crystal  symmetry  functional  cell volume per atom [Å³ per atom]  experimental value
monoclinic Te3SeO8  C2, monoclinic  r2SCAN+D3(BJ)-ATM  14.5  Te3SeO8 (P-1): volume 14.64 Å³/atom (diffraction)